DFT results

[r2SCAN+rVV10] KInTe2 (space group I4/mcm): DOS effective mass of electrons m_de = 0.30 m0, minimum directional electron effective mass = 0.26 m0, maximum directional electron effective mass = 0.33 m0, energy separation to the next conduction band at the CBM = 2.26 eV, density of states effective mass of holes m_dh = 1.91 m0, hole effective mass in the lightest direction = 0.56 m0
[vdW-DF-cx] rhombohedral Te5I2 (space group No. 166): ΔH_f = 0.00 eV per atom
[r2SCAN+rVV10 with independent particles and HSE06's gap, at long wavelengths] rhombohedral Cu3K2CsAs2 (space group No. 166): IPA birefringence Δn(0) in the static limit = 0.127, independent-particle refractive index in the long-wavelength limit = 2.63
[DFT-r2SCAN] rhombohedral Hf4BaS8 (space group No. 160): mean atomic volume = 26.8 Å3/atom
[DFT-r2SCAN] tetragonal LaFrO2 (space group No. 122): static ε_r = 11.3
[DFT-r2SCAN] NbRuP (space group Pnma): crystallographic density D_x = 8.84 g cm⁻³, E_coh per atom = 6.30 eV per atom, DOS(E_F) = 0.224 per eV per atom
[DFT-PBEsol] hexagonal PtRaSb (space group No. 187): lowest principal resistivity ρ_min at 300 K (phonon scattering only) = 41.95 μΩ-cm, resistivity anisotropy ρ_max/ρ_min = 12.46, electron-phonon resistivity at 77 K in the Ziman approximation = 14.00 μΩ-cm, phonon-limited (1/ρ)(dρ/dT) at T = 300 K = 0.34 % per K, Drude transport lifetime τ_tr at T = 300 K = 4.9 fs, plasma frequency (PBEsol) = 4.04 eV
[PBEsol, at 300 K with vibrations] BeAlB (space group F-43m): mean atomic volume at T = 300 K from the PBEsol functional with lattice vibrations = 10.23 Å3/atom
[PBEsol, for the best-conducting or the mean polarisation] tetragonal ordered Mg0.5Zn0.5P (space group No. 123), wavelength: 532, thickness: 10: lowest plasmon energy (best-conducting or mean polarization) = 17.10 eV
[phonons alone in r2SCAN, at 300 K] tetragonal Be2CuCo (space group No. 123): electronic mean free path ℓ at T = 300 K calculated with r²SCAN = 17.3 nm
[DFT-PBEsol] MgAuIn (space group F-43m), wavelength: 633, thickness: 10: color coordinate b* = 31, CIELAB chroma = 31, planar-surface α_s = 23 %, daylight transmission through a film of thickness 10 nm = 56 %, spectral width of the hyperbolic region = 0.00 eV
[DFT-r2SCAN] orthorhombic AlKF4 (space group No. 62): crystallographic density D_x = 2.65 g cm⁻³, decomposition energy (negative if stable) = 11 meV atom⁻¹, E_coh per atom = 4.97 eV per atom
[r2SCAN+rVV10] monoclinic MgBaB2O5 (space group No. 5): crystallographic density D_x = 3.78 g cm⁻³, decomposition energy (negative if stable) = 42 meV atom⁻¹, E_coh per atom = 6.37 eV per atom
[DFT-HSE06] PbSb2O6-type CaSb2O6: theoretical smallest direct gap = 5.10 eV
[DFT-r2SCAN] Li3MnCuAs2 (space group Pnma): crystallographic density D_x = 4.19 g cm⁻³, E_coh per atom = 3.12 eV per atom
[r2SCAN, of the electrons alone, at long wavelengths] monoclinic Mg6V4O21As2 (space group No. 12): RI = 1.902, optical birefringence = 0.135
[DFT-r2SCAN] orthorhombic Co2UPa (space group No. 51): spin polarization of the current (negative for minority spin) = -39 %, smallest principal value of the plasma frequency tensor = 2.96 eV, highest Drude plasma frequency along any direction = 5.20 eV, resistivity–MFP product = 10.4 10⁻¹⁶ Ω m², resistivity times electron mean free path along the axis where the product is smallest = 7.2 10⁻¹⁶ Ω m², resistivity × electron MFP, worst axis = 20.9 10⁻¹⁶ Ω m²
[DFT-HSE06] tetragonal InCuGeSiAs4 (space group No. 82): theoretical smallest direct gap = 0.94 eV
[DFT-PBEsol] tetragonal HgSc2H2 (space group No. 139): net magnetization = 0.00 μB/atom
[DFT-HSE06] orthorhombic CaTiO3 (space group Pnma): net magnetization = 0.00 μB/atom
[DFT-r2SCAN] tetragonal Sn2MgCaP4 (space group No. 82): crystallographic density D_x = 3.28 g cm⁻³, decomposition energy (negative if stable) = 112 meV atom⁻¹, E_coh per atom = 3.45 eV per atom
[DFT-HSE06] LuHCl2 (space group R3m): theoretical smallest direct gap = 5.38 eV
[DFT-HSE06] monoclinic PdICl (space group No. 14): theoretical smallest direct gap = 1.78 eV
[DFT-HSE06] monoclinic PbRb2GeBr6 (space group No. 4): theoretical smallest direct gap = 3.47 eV
[PBEsol with the coupling to phonons] hexagonal Sc2GeB2 (space group No. 187): γ = 11.85 mJ/(mol K²)
[r2SCAN+rVV10] hexagonal Bi3Rh4Li2 (space group No. 193): mean atomic volume = 17.4 Å3/atom
[DFT-PBE] ScNi (space group Pm-3m): crystallographic density D_x = 5.41 g cm⁻³, decomposition energy (negative if stable) = -60 meV atom⁻¹, E_coh per atom = 4.95 eV per atom, DOS(E_F) = 0.70 per eV per atom
[DFT-r2SCAN] SrCaPd2 (space group Fm-3m): spectral width of the hyperbolic region = 0.00 eV, CIELAB chroma = 14, L* colour parameter = 83, red–green coordinate a* = 1, color coordinate b* = 14, lowest principal plasma energy = 3.96 eV
[DFT-r2SCAN] monoclinic K2Si2O5 (space group No. 15): mean atomic volume = 14.8 Å3/atom; vs measured: K2Si2O5 (Cc): volume = 15.15 Å³/atom (150 K, diffraction)
[r2SCAN+rVV10] rhombohedral CrLiTeSe (space group No. 160): largest atom-resolved magnetic moment = 3.05 Bohr magnetons, J_s = 0.00 T, energy gain of the FM state over the most stable alternative spin configuration = -2 meV per magnetic atom
[DFT-r2SCAN] triclinic Zr3Sc2O9 (space group No. 2) (remark: without LO-TO splitting): top zone-centre optical mode = 760 cm-1
[r2SCAN, for one domain at 0 K] triclinic KHCO3 (space group No. 1): magnitude of d_33 along [001] = 3.5 pC/N